Simulation summary

compound, space group, system, method, cell volume per atom [Å3/atom], expt.
Cu2InSn4, R-3m, +1% (11-20) biaxial strain, DFT-r2SCAN, 23.2, -
Rh3W, Pm-3m, -, AM05, 13.9, Rh3W (P63/mmc): volume = 14.00 Å³/atom (diffraction)
CdHg5S2Se4, P1, -, PET-MAD-S 1.6 (machine-learned potential), 28.4, -
ZnZr3, P63/mmc, -, r2SCAN+SOC, 20.6, -
SiO2 (silica), P21/c, -0.75% (100) biaxial strain, non-SCC DFTB (tight binding), 13.2, unstrained SiO2 (P3221): volume = 12.54 Å³/atom (diffraction)
PTeTi, Immm, -, MS0, 18.5, -
Cd2Te3Zn, P3m1, +0.5% (0001) biaxial strain, DFT-PBEsol, 32.2, -
hcp HMo, -, -, DFT-HSE06, 8.6, -